First-principles data

formula; symmetry; case; theory; remark; calculated min. direct gap [eV]; observed
ZrSiO4; P63mc, no. 186; -; HSE06@PBE; -; 6.486; -
In4GaN5; R-3m, no. 166; -; LAK; -; 1.123; Ga0.2In0.8N (alloy, P63mc): band gap = 0.98 eV (film, 10 K, photoluminescence)
BAlN2; P-6m2, no. 187; -; WC; -; 2.917; -
YInGa4Al2N8; Pm, no. 6; uniaxial strain ∥ [100]: +1.2%; DFT (PBE); -; 1.484; -
Si2N2O; Cmc21, no. 36; -; HSE06 hybrid DFT; -; 6.393; -
KNaPt4Se3S3; Cm, no. 8; ε_biax = +1.6% in the (001) plane; HSE06@PBE; -; 1.627; -
FeTeSe; Pmn21, no. 31; uniaxial strain ∥ [010]: +0.75%; B3LYP; -; 1.878; -
In3PSb2; I-4m2, no. 119; -; r2SCAN meta-GGA; doubtful: the gap is so narrow that the bands may be crossed or inverted; 0.048; -
Ti3SnO8; C2/m, no. 12; ε_biax = +1.2% in the (001) plane; DFT (PBE); -; 1.726; -
Cs2PbSnCl6; P4/m; -2% uniaxial strain along [110]; DFT (PBEsol); -; 1.237; -
InScSe3; P63/mmc, no. 194; -; PBE0; -; 1.414; -
Ge5Si7; P3m1, no. 156; -; GFN1-xTB (tight binding); -; 0.601; -